Mn2BaSb2 in I4/mmm, No. 139 was studied in MS2, where its formation energy from the elements equals -0.52 eV atom⁻¹.
Pb4B2O10S in P21/c, No. 14 was studied in hybrid DFT (HSE06), where its theoretical smallest direct gap equals 4.34 eV. Experimentally, Pb4B2O10S (P21/c) has a band gap of 4.03 eV (monoclinic).
V2Ag4O7 in Pbca, No. 61 was studied in r2SCAN+D4, where its volume per atom equals 13.3 Å³ per atom.
MgNb2O6 in Pbcn was studied in revPBE+D3, where its volume per atom equals 11.4 Å³ per atom. In experiments on it, the volume is 11.31 Å³/atom (diffraction).
cubic Laves phase Ru2La was studied in MACE-MPA-0 (a learned potential that was trained on PBE), at its own relaxed structure and not DFT's, where its formation energy from the elements equals -0.13 eV atom⁻¹.
Ta2Tl4S11 in P-1, No. 2 was studied in optB88-vdW, where its volume per atom equals 26.2 Å³ per atom. Experiment gives Ta2Tl4S11 (P-1) a volume of 25.74 Å³/atom (diffraction).
α-FeP4 in P21/c, No. 14 was studied in PBE+D3, where its volume per atom equals 14.0 Å³ per atom. As measured, FeP4 (C2221) has a volume of 14.13 Å³/atom (diffraction).
Within PBE0, farringtonite (Mg3P2O8) is found to have a formation energy from the elements of -2.76 eV atom⁻¹. In experiments on it, the formation enthalpy is -3780.7 kJ/mol (298 K).